DFT results

Crystal, Space group, Case, experiment, Theory, Remark, Result
Cu₂AsO₄, "P1̄, No. 2", temperature: 300, -, r2SCAN+U, -, "r2SCAN+U BTE 4ph share of heat-carrying phonon scattering at T = 300 K 30.2 %; phonon mean free path at 50% cumulative lattice thermal conductivity at 300 K (BTE, r2SCAN+U) 2.1 nm"
ZnMnSnN₃, "C222, No. 21", temperature: 300, -, HSE06, "without scattering by spins, k-mesh untested", "κL along the highest-κL direction (BTE, HSE06, 300 K) 28.85 W/m-K; isotopically pure mean κL at 300 K (HSE06, BTE) 27.12 W/m-K; 300 K lattice thermal conductivity (LTC) along a from the Peierls–Boltzmann equation using HSE06 28.85 W/m-K; κ_lat along the b axis at 300 K from the phonon Boltzmann equation in HSE06 21.71 W/m-K; component of the lattice thermal conductivity tensor along c at 300 K (DFT-HSE06, BTE) 27.02 W/m-K"
germanium disulfide, "P4₂/nmc, No. 137", -, "GeS2 (P21/c): formation enthalpy = -125 kJ/mol (at 298 K, by fluorine bomb calorimetry)", optB86b-vdW, -, formation enthalpy -0.33 eV atom⁻¹
SrMnO3, Pm-3m, -, -, r2SCAN+U, -, mass per unit volume 5.78 g/cm^3; energy relative to competing phases 40 meV per atom
ScTi₂B₄N, "R3m, No. 160", -, -, r2SCAN, -, formation enthalpy -1.29 eV atom⁻¹
Li₂CrO₃, "C2/m, No. 12", -, -, "r2SCAN+U, Reuss's bound at 300 K", -, r2SCAN+U Reuss bulk modulus BR at 300 K 113.0 GPa
Bi₂MnTiO₆(011) surface, "P2₁, No. 4", -, -, r2SCAN, may be polar, surface energy σ 0.81 J/m^2
LiAlB₄(0001) surface, "P6/mmm, No. 191", -, -, r2SCAN, -, work function 1.74 eV
HfVP, "Pnma, No. 62", -, -, r2SCAN, -, formation enthalpy -1.17 eV atom⁻¹
ScAlBr₄Cl₂, "C2, No. 5", -, -, r2SCAN+rVV10, -, magnetization M 0.00 μ_B/atom
Na₁₀CaPdSc₆O₁₆, "C2/m, No. 12", -, -, r2SCAN, -, mass per unit volume 3.59 g/cm^3; energy relative to competing phases 44 meV per atom; cohesive energy 5.19 eV atom⁻¹
NaCa₂C₆S₂, "R3m, No. 160", -, -, r2SCAN, -, average volume per atom 15.4 Å3/atom